DFT results

Formula; Space group; System; measured; Theory; Remark; Result
SrHOF; P63mc, hexagonal; +3% shear strain between [1-100] and [11-20]; -; mBJ; doubtful; hole mass (harmonic mean over directions) 9.070 m_e
Sr4PdCuZn2; P-6, hexagonal; -; -; PBEsol; -; volume 31.8 Å³ per atom
C5H9I4Hg2NO2; P1, triclinic; -; -; GAM; -; theoretical smallest direct gap 2.520 eV
TiSi3O8; P2/m, monoclinic; +1.5% biaxial strain in the (001) plane, other dimensions held; -; optB88-vdW; -; "hole mass (harmonic mean over directions) 1.590 m_e; energy relative to the unstrained cell 7.605 meV/atom; mean in-plane stress, positive in tension 8.960 GPa"
NiSbSn; R-3m; -; -; PET-OMat-S (machine-learned potential); -; "elastic constant C44 27.88 GPa; Poisson's ratio (Hill average) 0.398; longitudinal speed of sound in a polycrystal 3.567 km/s; transverse speed of sound in a polycrystal 1.470 km/s; elastic Debye temperature 178.7 K"
In3Al5As3Sb5; R3m; -; -; r²SCAN; -; "elastic constant C44 26.69 GPa; Poisson's ratio (Hill average) 0.268; Vickers hardness (empirical estimate) 4.603 GPa; longitudinal speed of sound in a polycrystal 4.522 km/s; transverse speed of sound in a polycrystal 2.547 km/s; elastic Debye temperature 274.6 K"
WC-type ZrSe; P-6m2; -; -; MS1; -; density of states within about 0.2 eV of the Fermi level 0.090 states/eV per atom
C6H8I4Hg2N2; P-1, triclinic; -; -; DD-RSH-CAM; -; theoretical band gap 4.50 eV
SiO2; Ama2, orthorhombic; -; SiO2 (P3221): volume = 12.55 Å³/atom (diffraction); non-SCC DFTB (tight binding); -; volume 14.1 Å³ per atom
Al4As3Sb; P-4m2, tetragonal; -; -; LDA; -; mean electron effective mass 0.17 electron masses
La3Li2Ga2; C2/m, monoclinic; -; -; PBEsol; -; formation energy -0.29 eV per atom
Ga5Al2P4Sb3; R3m; -2.4% biaxial strain in the (10-10) plane; -; PBEsol; -; theoretical band gap 0.00 eV
BaPbSn2O6; Amm2, orthorhombic; -; -; PBEsol; -; lowest optical phonon at the zone centre (negative if imaginary) 46.55 cm⁻¹
C2H9N4Te4P; Cc, monoclinic; -; -; LDA; -; hole mass (harmonic mean over directions) 0.906 m_e
In4Al2Sb3As3; P-4m2, tetragonal; -2.4% biaxial strain in the (001) plane; -; r²SCAN; -; "median energy of the optical transitions 3.856 eV; energy relative to the unstrained cell 9.037 meV/atom; mean in-plane stress, positive in tension -2.069 GPa"
PbSnS2; Amm2, orthorhombic; on the lattice of PbSnSe2; -; r²SCAN+SOC; -; mean electron effective mass 0.19 electron masses
Zn3P2O8; Cmce; -; -; HSE06; -; theoretical smallest direct gap 5.234 eV
Hg4Zn2S3Te3; P3m1; -; -; SOGGA; -; volume 27.3 Å³ per atom
Cd4HgSe2Te3; R3m, rhombohedral; -; -; MACE-MPA-0 (machine-learned potential); -; volume 34.2 Å³ per atom
Ga2SbP; Pmc21, orthorhombic; -; -; evGW0@r²SCAN; -; theoretical smallest direct gap 1.028 eV
H4FeO2Br2; C2/m, monoclinic; -; -; r²SCAN; -; largest spin moment on one atom 3.514 μB
BaCaMn4As4; Pm, monoclinic; +2% biaxial strain in the (001) plane; -; PET-OMat-S (machine-learned potential); -; volume 20.8 Å³ per atom
LiIrSe2; P-3m1; at 4 GPa; -; PBEsol; -; bulk modulus 87 GPa
RhPdNi2Ga2; P4mm, tetragonal; -; -; r²SCAN; -; volume 13.2 Å³ per atom
InSb; Pmna, orthorhombic; -; InSb (F-43m): volume = 33.98 Å³/atom (diffraction); PBEsol; -; volume 27.3 Å³ per atom
Cd2Al2SiGeO8F2; C2, monoclinic; -2.4% uniaxial strain along [010], other dimensions held; -; HSE06+BSE; -; refractive index at 589 nm with excitons 1.853
Hf2Si2CGe3; Cmm2, orthorhombic; -; -; PET-OMAD-S (machine-learned potential); -; lowest optical phonon at the zone centre (negative if imaginary) -52.77 cm⁻¹
Pt3Ag7; C2/m, monoclinic; -; -; r²SCAN; -; "shortest distance from Pt to its first shell of neighbours 2.811 Å; longest distance from Pt to its first shell of neighbours 2.886 Å"
C10H24N2NiO6; C2; at 4 GPa; -; HSE06; -; net magnetic moment 0.05 μB per atom
C2H9N4O4P; Cc, monoclinic; -; -; r²SCAN+D3(BJ); doubtful: the cell isn't fully relaxed; mean electron effective mass 3.35 electron masses
BaAl2Ti2O8; P-3, trigonal; -; -; LDA+U; doubtful; hole mass (harmonic mean over directions) 3.862 m_e
MnCr2TiSe6; R3, rhombohedral; -; -; PET-OMat-S (machine-learned potential); -; lowest optical phonon at the zone centre (negative if imaginary) 77.75 cm⁻¹